Computed values

r2SCAN run on Ag2CeN2 in P-3m1, (0001) in-plane biaxial strain of +2.4% finished: a-axis length = 3.717 angstrom, c lattice constant = 6.395 angstrom, density = 8.329 g/cc, mean NN distance = 2.440 angstrom, shortest N–neighbor distance in the first coordination shell = 2.429 angstrom, longest N bond length in the first coordination shell = 2.455 angstrom
r2SCAN run on Zr3Ga4 in Immm, (001) in-plane biaxial strain of +1% finished: density of states N(E) averaged over approximately EF ± 0.2 eV = 0.425 states/eV per atom, E_strained − E_unstrained = 2.788 meV per atom, avg. in-plane stress (+ = tension) = 2.489 GPa
PBEsol run on primitive-mixed CuAu Cu2ZnSnS4 finished: heat of formation = -0.5 eV/atom [observed: Cu2ZnSnS4 (I-4): formation enthalpy = -468 kJ/mol, or -0.606 eV per atom (at 298 K, by reaction calorimetry from simple sulphides)]
r2SCAN run on HfSiTe in P4/nmm finished: density of states N(E) averaged over approximately EF ± 0.2 eV = 0.230 states/eV per atom, Hill-averaged shear modulus GH = 34.72 GPa, Hill Young's modulus EH = 82.41 GPa, single-crystal elastic constant C11 = 186.8 GPa, single-crystal elastic constant C12 = 35.49 GPa, single-crystal elastic constant C13 = 14.87 GPa
HSE06+D3 run on COSe in R3m finished: electron band mass = 1.39 m0
SevenNet-0+D3(BJ) (machine-learned potential) run on MgIn2O4 in Cmce finished: heat of formation = -1.9 eV/atom
r²SCAN+rVV10 run on VMnGaC in P63mc (remark: doubtful) finished: volume = 12 Å^3/atom
HSE06 run on Ta8Ru3Zn in P4/mmm finished: single-crystal elastic constant C33 = 325.4 GPa, single-crystal elastic constant C44 = 118.8 GPa, Poisson's ratio (Voigt–Reuss–Hill average) = 0.348
mBEEF run on CaCdZnSi2 in I-4m2 finished: density of states N(E) averaged over approximately EF ± 0.2 eV = 0.198 states/eV per atom
r2SCAN run on ScSi2 in Cmcm finished: density = 3.327 g/cc, mean NN distance = 2.571 angstrom, a-axis length = 3.740 angstrom, b lattice parameter = 14.71 angstrom, c lattice constant = 3.669 angstrom, ⟨d⟩ from the Sc site to its 10 NNs = 2.818 angstrom
PBEsol run on ScMnPt2 in P4/mmm finished: a-axis length = 4.061 angstrom, c lattice constant = 3.725 angstrom, density = 13.24 g/cc, mean NN distance = 2.755 angstrom
HSE06+D3(BJ) run on C5H3Cl2HgI2P in C2/c finished: calculated Eg = 2.9 eV
PBEsol run on MgHg2Be2Te5 in R3m, 4 GPa finished: directionally averaged hole effective mass (harmonic mean) = 0.270 m0
SG4 run on Pb4CdS4Te in I4/m finished: heat of formation = -0.4 eV/atom
PBEsol run on BaAlGeH in P3m1, under uniaxial strain of +1.5% in the [0001] direction finished: directionally averaged hole effective mass (harmonic mean) = 0.576 m0, E_strained − E_unstrained = 0.680 meV per atom, stress along the uniaxial loading direction (positive for tension) = 0.809 GPa
rev-vdW-DF2 run on CdO in P3221, lattice parameters set to HgO values finished: mean NN distance = 2.316 angstrom, ⟨d⟩ from the Cd site to its 2 NNs = 2.316 angstrom
r2SCAN run on NaCaTlSi in F-43m finished: volume = 25 Å^3/atom
r2SCAN run on MgMn2Hg2Te5 in Cm finished: volume = 34 Å^3/atom
PET-OMat-S (machine-learned potential) run on Fe3Cu in P63/mmc finished: heat of formation = 0.2 eV/atom
vdW-DF-cx run on Mo2WN in P63/mmc (remark: doubtful: it includes the strain energy of another functional's geometry) finished: heat of formation = -0.2 eV/atom
MACE-MPA-0 (machine-learned potential) run on Ga2BiSbO8 in Immm finished: heat of formation = -1.6 eV/atom
SCAN+rVV10 run on Cs2GeClBr3 in Immm finished: electron band mass = 0.18 m0
r2SCAN run on Mn2Rh3Sb in P-3m1, (0001) in-plane biaxial strain of -3% finished: volume = 14 Å^3/atom
MACE-MPA-0 (machine-learned potential) run on Sr2Ni2Al in Immm finished: B0 = 32 GPa